We ran RPBE on the (001) surface of ZrSb in Cmcm, #63 and found that its RPBE adsorption energy of H is -0.59 eV.
We ran PBE on the (010) surface of BaRhPb in Pnma, #62 and found that its electron work function is 2.86 eV.
When AlN, doped with 10^16.2 cm⁻³ Mg, grown at 1200 °C with anion share 1 is calculated with VASP (PBEsol with hybrid band edges), the acceptor ionization energy is 1.22 eV.
When the (001) surface of KW₂As₂ in I4/mmm, #139 (a different cut) is calculated with r²SCAN, the specific surface energy is 0.83 J m-2.
When TlSbO₃ in P3̄1m, #162 is calculated with r2SCAN+rVV10, the self-trapping energy of the hole polaron is 0.44 eV and the position of the hole polaron level relative to the valence band edge is 1.43 eV.
We ran r2SCAN+rVV10 on Cs2LiScBr6 in P-3m1 and found that its calculated density is 4.18 g cm⁻³, its energy relative to the most stable decomposition products is -20 meV/atom and its cohesive energy is 3.66 eV per atom.
We ran r²SCAN on Hf₂IrPt₄Au in P6̄2m, #189 and found that its formation energy per atom is -0.94 eV per atom.
When the P_S defect in YAlS₃ in Pnma, #62 is calculated with the study of a defect in HSE06 (on r2SCAN+rVV10's structures), the donor level below the CBM (HSE06) is 1.95 eV, the HSE06 defect acceptor level above the VBM is 1.25 eV and the HSE06-calculated depth ΔE of the deepest defect level from the closer of Ec and Ev is 1.25 eV.
When the (001) surface of DyCo₂B₂ in I4/mmm, #139 is calculated with PET-MAD, the machine learning force field (MLFF) energy of nondissociative N₂ adsorption at MLFF-relaxed geometries is -0.75 eV and the dissociative adsorption energy of N₂ with fragments on neighboring sites, relaxed and evaluated with a machine-learned potential is -2.37 eV.
We ran r2SCAN+rVV10 on the (100) surface of LaSb₂ in I4/mmm, #139 and found that its specific surface energy is 0.63 J m-2.
In experiments on ZrNCl (R-3m), the volume is 17.29 Å³/atom (diffraction). We ran r2SCAN+D4 on FeOCl-type ZrNCl and found that its volume is 20.0 Å³/atom.
When the (111) surface of half-Heusler HfCoSb is calculated with r2SCAN+rVV10, the ionization energy (IE) calculated with a semilocal XC functional is 4.67 eV and the semilocal electron affinity χ = E_vac − EC is 3.37 eV.
We ran VASP (PBEsol) with Borisov's relation on a polycrystal of Al + 0.15% Ca with 200 nm grains separated by Σ5(310) boundaries and found that its host diffusion activation energy QGB in the covered boundary is 1.31 eV, its solute content of the grain interiors is 0.086 at%, its E_segr is -1.36 eV and its log10 lifetime (h) is 3.61.
When the (101) surface of SmVB₄ in Pbam, #55 is calculated with r²SCAN, the specific surface energy is 2.80 J m-2.
When an AlAs region 0.7 µm thick with a doping level of 1 × 10¹⁵ cm⁻³ is calculated with VASP (PBE) (remark: an upper limit), the base-10 logarithm of the tunnel current density at breakdown is -20 A/cm².
When K₂Cu₉S₆ in Pmm2, #25 is calculated with r²SCAN, the volume is 18.1 Å³/atom.